Mg2CdZn3O6 (C2, monoclinic) was studied in SevenNet-0 (machine-learned potential), where its shear modulus (Hill average) equals 37.33 GPa, its Young's modulus (Hill average) equals 101.3 GPa, its highest zone-centre vibration of the computed cell equals 521.3 cm⁻¹ and its energy of mixing from MgZnO2 and CdZnO2 in the P-4m2 structure equals 3.281 meV/atom.
Within SevenNet-l3i5 (machine-learned potential), HfZrTi2N4 (I4/mmm, tetragonal) is found to have a shear modulus (Hill average) of 136.4 GPa, a Young's modulus (Hill average) of 350.6 GPa, an elastic constant C11 of 506.7 GPa, an elastic constant C12 of 149.4 GPa, an elastic constant C13 of 148.4 GPa and an elastic constant C33 of 544.9 GPa.
FePtNi2 (Pmmm, orthorhombic) was studied in EAM (force field), where its shear modulus (Hill average) equals 56.72 GPa, its Young's modulus (Hill average) equals 154.6 GPa, its Poisson's ratio (Hill average) equals 0.363, its longitudinal speed of sound in a polycrystal equals 4.458 km/s, its transverse speed of sound in a polycrystal equals 2.069 km/s and its elastic Debye temperature equals 307.0 K.
Ni4SiGeO8 (F-43m, cubic) was studied in MACE-MPA-0 (machine-learned potential), where its shear modulus (Hill average) equals 94.94 GPa, its Young's modulus (Hill average) equals 249.1 GPa, its highest zone-centre vibration of the computed cell equals 781.9 cm⁻¹ and its energy of mixing from Ni2SiO4 and Ni2GeO4 in the Fd-3m structure equals 6.630 meV/atom.
cubic perovskite BaTiO3 was studied in PET-OMAD-S+D3(BJ) (machine-learned potential), where its shear modulus (Hill average) equals 117.6 GPa, its Young's modulus (Hill average) equals 289.0 GPa, its elastic constant C11 equals 316.0 GPa, its elastic constant C12 equals 109.0 GPa, its elastic constant C44 equals 128.0 GPa and its Poisson's ratio (Hill average) equals 0.229. When it is measured, the Young's modulus is 120 GPa (cubic, ceramic, above Tc), the C11 is 214 GPa (cubic), the C12 is 140 GPa (cubic) and the C44 is 108 GPa (cubic, single crystal, paraelectric phase). When BaTiO3 (P4mm) is measured, the shear modulus is 37 GPa (298 K). When BaTiO3 (tetragonal, P4mm) is measured, the Poisson's ratio is 0.332 (polycrystal, 293 K).
Within MACE-MPA-0 (machine-learned potential), Zr3RuW2Si3 (Amm2, orthorhombic) is found to have a shear modulus (Hill average) of 95.78 GPa, a Young's modulus (Hill average) of 245.7 GPa and a highest zone-centre vibration of the computed cell of 397.0 cm⁻¹.
Rb12IClBr10 (C2/m, monoclinic) was studied in PET-MAD-S 1.6 (machine-learned potential), where its shear modulus (Hill average) equals 11.43 GPa, its Young's modulus (Hill average) equals 27.76 GPa, its highest zone-centre vibration of the computed cell equals 127.4 cm⁻¹, its energy of mixing from Rb6ClBr5 and Rb6IBr5 in the C2/m structure equals -0.289 meV/atom, its Poisson's ratio (Hill average) equals 0.215 and its longitudinal speed of sound in a polycrystal equals 2.859 km/s.
Within MACE-MPA-0 (machine-learned potential), Mg3TeSe2 (Cmc2_1, orthorhombic) is found to have a shear modulus (Hill average) of 16.02 GPa, a Young's modulus (Hill average) of 42.69 GPa, a highest zone-centre vibration of the computed cell of 263.9 cm⁻¹, an energy of mixing from MgTe and MgSe in the P63mc structure of 5.729 meV/atom, a Poisson's ratio (Hill average) of 0.333 and a longitudinal speed of sound in a polycrystal of 4.341 km/s.
Within DFT (PBE), Pb4TeS3 (Pm-3m) is found to have a shear modulus (Hill average) of 27.40 GPa, a Young's modulus (Hill average) of 68.92 GPa, a Poisson's ratio (Hill average) of 0.257, a longitudinal speed of sound in a polycrystal of 3.365 km/s, a transverse speed of sound in a polycrystal of 1.923 km/s and an elastic Debye temperature of 205.9 K.
Sn3PbGe4Si4 (P1, triclinic) was studied in PET-MAD-S 1.6 (machine-learned potential), where its shear modulus (Hill average) equals 30.89 GPa, its Young's modulus (Hill average) equals 78.73 GPa, its highest zone-centre vibration of the computed cell equals 448.2 cm⁻¹, its energy of mixing from SnGeSi and PbGeSi in the Ima2 structure equals 5.512 meV/atom, its Poisson's ratio (Hill average) equals 0.274 and its longitudinal speed of sound in a polycrystal equals 4.382 km/s.
TiZrSnSiO8 (P-1, triclinic) was studied in MACE-MPA-0 (machine-learned potential), where its shear modulus (Hill average) equals 106.3 GPa, its Young's modulus (Hill average) equals 272.7 GPa, its highest zone-centre vibration of the computed cell equals 783.8 cm⁻¹, its Poisson's ratio (Hill average) equals 0.282, its longitudinal speed of sound in a polycrystal equals 8.222 km/s and its transverse speed of sound in a polycrystal equals 4.530 km/s.
B2 NiAl (Pm-3m, cubic) was studied in MEAM (force field), where its shear modulus (Hill average) equals 72.36 GPa, its Young's modulus (Hill average) equals 188.5 GPa, its elastic constant C11 equals 202.0 GPa, its elastic constant C12 equals 137.2 GPa, its elastic constant C44 equals 122.8 GPa and its Poisson's ratio (Hill average) equals 0.302. In experiments on it, the shear modulus is 71.5 GPa (B2, 298 K), the Young's modulus is 188 GPa (B2, polycrystal, 298 K, stoichiometric), the C11 is 199 GPa, the C12 is 135.4 GPa (single crystal), the C44 is 116 GPa and the Poisson's ratio is 0.307.